First-principles data

When Sc3PtZn3Si2 [P-62m] is calculated with GGA-PBEsol, the theoretical E_gap is 0.00 eV.
We ran HISS on AlNi2 [I4/mmm] and found that its theoretical E_gap is 0.00 eV.
When SrCaMg4Si2Sn2 [Amm2] (cell parameters taken from SrCaMg4Ga2Sn2) is calculated with HSE, the theoretical E_gap is 0.00 eV.
When Al4N3P [Cm] is calculated with AM05, the theoretical E_gap is 0.00 eV.
We ran r²SCAN on Ta2V [I4/mmm] (cell parameters taken from Ta2Nb) and found that its theoretical E_gap is 0.00 eV.
We ran r²SCAN on HfPt2 [Cmcm] (cell parameters taken from TaPt2) and found that its theoretical E_gap is 0.00 eV.
When Y6Zn4InGa [C2/m] is calculated with BEEF-vdW, the theoretical E_gap is 0.00 eV.
We ran HSE on Ti2Co [I4/mmm] and found that its theoretical E_gap is 0.00 eV. As measured, Ti2Co (Fd-3m) has a band gap of 0 eV (a metal, no gap).
We ran PBEsol+DMFT on Y3TiRu4 [P4/mmm] and found that its theoretical E_gap is 0.00 eV.
We ran HSE12s on L12-ordered CoPt3 and found that its theoretical E_gap is 0.00 eV.
We ran PBEsol+D3 on Mg2Ga [P-62m] and found that its theoretical E_gap is 0.00 eV.
We ran HSE on boron arsenide [R-3m] (cell parameters taken from BP) and found that its theoretical E_gap is 1.03 eV. In the lab, unstrained BAs (cubic (zinc blende), F-43m) shows a band gap of 1.82 eV (single crystal, 300 K, UV-visible absorption).
We ran r²SCAN on Pb4Sn2SeSTe4 [C2] and found that its theoretical E_gap is 0.43 eV.
When copper selenite [P-1] is calculated with HSE06+D3(BJ) (remark: not the ground state), the theoretical E_gap is 2.84 eV. Experiment gives CuSeO3 (phase not stated) a band gap of 3.9 eV.
When MoN [P63/mmc] (+2.4% biaxial strain in the (10-10) plane, other dimensions held) is calculated with rev-vdW-DF2, the theoretical E_gap is 0.00 eV. In the lab, unstrained MoN (P63mc) shows a band gap of 0 eV (a metal, no gap).
We ran GW (G0W0@HSE06) on In2GaAl2As5 [I-4m2] (cell parameters taken from In2GaAl2P5) and found that its theoretical E_gap is 1.79 eV.
We ran revPBE0 on strontium telluride [P6_3/mmc] (-2.4% [11-20] uniaxial strain) and found that its theoretical E_gap is 3.22 eV. Experiment gives unstrained SrTe (Fm-3m) a smallest direct gap of 3.6 eV (optical spectroscopy).
When wurtzite cadmium oxide [P6_3mc] (under biaxial strain of +3% in the (10-10) plane) is calculated with r²SCAN+D4 (remark: doubtful: the gap is so narrow that the bands may be crossed or inverted), the theoretical E_gap is 0.13 eV. In the lab, unstrained CdO (Fm-3m) shows an optical gap of 2.1 eV (mostly optical data, may exceed electronic gap).
When HfSc2Au [P4/mmm] is calculated with HSE, the theoretical E_gap is 0.00 eV.
We ran mBJ on ordered Sn0.25Si0.75 [P3m1] (under biaxial strain of -0.75% in the (0001) plane) and found that its theoretical E_gap is 0.45 eV.
When Rb2CsKAg4S4 [C2/m] is calculated with HISS, the theoretical E_gap is 1.81 eV.
When Mg4Bi2AsPO12 [Amm2] (at 1.5 GPa) is calculated with HSE, the theoretical E_gap is 4.98 eV.
When Ba2TaVN6 [Amm2] is calculated with LDA, the theoretical E_gap is 0.00 eV.
When CoIrSb2Te2 [P2_1] is calculated with LDA+U, the theoretical E_gap is 0.29 eV.
We ran HISS on WMo3Se4Te4 [P3m1] and found that its theoretical E_gap is 0.68 eV.
When Y2ZrP3 [I4/mmm] (+1% biaxial strain in the (001) plane, other dimensions held) is calculated with HSE, the theoretical E_gap is 0.00 eV.
When ScIn2Al [I-4m2] is calculated with r²SCAN, the theoretical E_gap is 0.00 eV.
We ran r²SCAN on NbC [P-6m2] and found that its theoretical E_gap is 0.00 eV. As measured, NbC (phase not stated) has a band gap of 0 eV (a metal, no gap).
When Y3ZnGa3Ge2 [P-62m] is calculated with HSE12, the theoretical E_gap is 0.00 eV.
We ran LDA on IrPt2Al2 [P-3m1] (under 20 GPa) and found that its theoretical E_gap is 0.00 eV.
We ran LMBJ on LiInSSe [I212121] (+3% uniaxial strain along [100], other dimensions held) and found that its theoretical E_gap is 2.99 eV.
We ran r²SCAN on Mg3Al2Se6 [R3] and found that its theoretical E_gap is 2.75 eV.